DFT results

With hybrid DFT (HSE06), we obtain for VWO4 in No. 60 a volume of 10.7 Å³ per atom.
Calculations on Ni2BiS in Pmma with DFT (r2SCAN) yield a volume of 18.3 Å³ per atom.
With r²SCAN+U, we obtain for Y2Cu2O5 in No. 62 a volume of 13.8 Å³ per atom. In experiments on it, the volume is 13.77 Å³/atom (diffraction).
Calculations on CuPt-ordered Ga0.5Al0.5As in No. 160 with DFT (r2SCAN) yield a volume of 22.8 Å³ per atom.